First-principles data

At the r2SCAN+rVV10 level, ordered Sr₀.₅Ca₁.₅AlGeO₆ (R3m) shows a current spin polarization P (majority minus minority) of -23 %, a square root of the Fermi-surface average of v_F² of 2.38 10⁵ m/s, a lowest intraband plasma frequency over all polarization directions of 2.29 eV, a ρλ of 22.0 10⁻¹⁶ Ω m², a best-axis ρλ product of 21.4 10⁻¹⁶ Ω m² and a ρ × λ (worst-case axis) of 23.4 10⁻¹⁶ Ω m².
According to r2SCAN, Cs₄MgBi₂ (R-3m) has a net spin moment of 0.00 μB/atom.
At the r2SCAN+rVV10 level, ordered CdGe₀.₇₅Si₀.₂₅As₂ (P-4) shows a net spin moment of 0.00 μB/atom.
According to r2SCAN, WSiO₅ (Pnma) has a density ρ of 4.82 g/cm³, a ΔE vs. competing phases of 50 meV per atom and a cohesive energy of 6.38 eV atom⁻¹.
According to r2SCAN+D4, lithium iodide (P4/nmm) has a volume of 27.6 Å3/atom. Measurements on LiI (Fm-3m) find a volume of 27.00 Å³/atom (diffraction).
At the r2SCAN level, MgCd2In2As2Se2S (Imm2) shows an electronic part of the relative permittivity at the r²SCAN level of 7.62.
According to r2SCANh, ZnTiO3 (P1) has a volume of 10.2 Å3/atom.
According to r2SCAN, ZnBeSiO₄ (R-3) has a density ρ of 3.77 g/cm³, a ΔE vs. competing phases of 91 meV per atom and a cohesive energy of 5.59 eV atom⁻¹.
According to r2SCAN+rVV10, the (0001) facet of NaSnN (R3m) (remark: may be polar) has a surface energy per unit area of 0.88 J m-2.
According to r2SCAN+U, Cu₃TiTa₃O₁₁ (R-3c) has a calculated Eg of 1.66 eV.
At the HSE06 level, Al₂OSe₂ (P-3m1) shows a calculated Eg^dir of 4.46 eV, a density ρ of 3.16 g/cm³ and a ΔE vs. competing phases of 76 meV per atom.
At the r2SCAN level, Sm2Ge2O7 (Fd-3m) shows a ΔHf of -2.77 eV atom⁻¹.
According to r2SCAN, with independent particles, YTaB₄ (Pbam) has an imaginary part of the film's refractive index at 365 nm of 2.30 and a film refractive index at 365 nm of 2.79.
According to r2SCAN, the (10-10) facet of Zr₈Re (R-3) has a WF of 4.06 eV.
At the r2SCAN+rVV10 level, Te₂Se (C2) (temperature: 300) shows a r2SCAN Boltzmann-transport lattice thermal conductivity κl along the best-conducting direction at 300 K of 2.84 W/m-K, an isotopically pure average lattice thermal conductivity at 300 K (r2SCAN, BTE) of 1.78 W/m-K, a 4-phonon to total scattering rate ratio for heat-carrying modes (phonon BTE, r2SCAN, 300 K) of 8.2 %, a phonon mean free path at 50% cumulative lattice thermal conductivity at 300 K (BTE, r2SCAN) of 20.7 nm, a phononic thermal conductivity κph parallel to the crystallographic a axis at 300 K from the BTE at the r2SCAN level of 1.47 W/m-K and a lattice thermal conductivity along the b axis at 300 K (BTE, r2SCAN) of 0.98 W/m-K.
According to r2SCAN+rVV10, Zn₂AuInSn₂Te₈ (C2/m) has a ΔHf of -0.21 eV atom⁻¹.
According to PBEsol, Co₃IrGa₄ (Im-3m) (remark: the magnetic order is undecided) has a net spin moment of 0.06 μB/atom.
At the r2SCAN with the coupling to phonons level, ScZr₃N₃ (Cm) (spin-orbit: if heavy) shows an electronic heat capacity coefficient calculated with r2SCAN, after any correction for spin-orbit interaction of 6.37 mJ/(mol K²).
At the HSE06 level, Sc₃InO₆ (Ibca) shows a calculated Eg^dir of 4.99 eV.
At the r2SCAN level, Al16SiSb15 (I-43m) shows a density ρ of 4.09 g/cm³, a ΔE vs. competing phases of 27 meV per atom, a cohesive energy of 3.36 eV atom⁻¹ and a N(EF) of 0.18 per eV per atom.
According to Boltzmann equation in r2SCAN, CaMg₂P₂ (P6₃/mmc) has a ratio of coherence conductivity κc to total lattice thermal conductivity κL at 300 K (BTE with the r2SCAN functional) of 3.35 %, a κL,max/κL,min at 300 K (r2SCAN, BTE) of 1.24, a lattice thermal conductivity along the least conductive direction at 300 K (BTE, r2SCAN) of 5.14 W/m-K, a mean relative phonon linewidth at 300 K (BTE, r2SCAN) of 1.29 % and a r2SCAN direction-averaged lattice thermal conductivity κL at 300 K of 6 W/m-K.
At the r2SCAN level, Ti4C3 (C2/m) shows a ΔHf of -0.94 eV atom⁻¹.
At the HSE06+D3 level, MgSeS (R3m) shows a calculated Eg^dir of 1.44 eV, a density ρ of 3.48 g/cm³ and a ΔE vs. competing phases of 214 meV per atom.
At the an optimally tuned hybrid with spin-orbit coupling level, InAl₂F₇ (Pmc2₁) shows a calculated Eg of 4.24 eV.
According to r2SCAN, the (001) facet of HfNb₄Mo (Pmma) has a WF of 4.28 eV.
According to Meep, on r2SCAN with the gap of HSE06, K₂BaS₂ (P-3m1) has a wire-grid polarisation extinction ratio for 193 nm light of 21.4 dB and an optical transmission through the wire-grid polarizer (WGP) at 193 nm of 36 %.
At the r2SCAN level, TiRu₇O₁₆ (Immm) shows a largest local moment of 0.91 μ_B, a magnetization of 0.09 T and an abs(P(EF)) of 2 %.
According to HSEsol, Cu₄Ge₂HI₄Br (P-3m1) has a calculated Eg of 1.12 eV.
According to Boltzmann equation in PET-MAD, on a structure that the potential relaxed and DFT didn't, calcite-type scandium borate (temperature: 300, grain: 20) has a wave-like tunneling fraction of κL at 300 K from the Boltzmann transport equation with a machine learning potential of 2.65 %, a τ_4ph⁻¹/τ_tot⁻¹ for heat-carrying phonons at T = 300 K (machine-learned potential, Boltzmann equation) of 6.0 %, a phonon mean free path at which the normalized cumulative κL reaches 0.5 (BTE with an MLFF, T = 300 K) of 29.3 nm, a κph(300 K) along a from Boltzmann transport with a machine-learned force field of 16.10 W/m-K, a lattice thermal conductivity along the b axis at 300 K from the Boltzmann transport equation with a machine-learning potential of 16.10 W/m-K and a lattice contribution to the c-axis thermal conductivity at 300 K from Boltzmann transport theory with a machine learning potential (MLP) of 17.06 W/m-K. In experiments on it, the thermal conductivity is 23 W/(m K) (along c, 300 K, absolute steady-state longitudinal heat flow).
According to r2SCAN+U, iron oxyfluoride (P-6m2) has a modulus of rigidity of 49 GPa and a Young's modulus of 132 GPa.
At the Boltzmann equation in r2SCAN level, RaSiO₃ (P-1) (temperature: 300) shows a mean relative phonon linewidth at 300 K (BTE, r2SCAN) of 9.49 %.
According to r2SCAN+rVV10, Na₂TiSe₃ (C2/m) has a net spin moment of 0.00 μB/atom.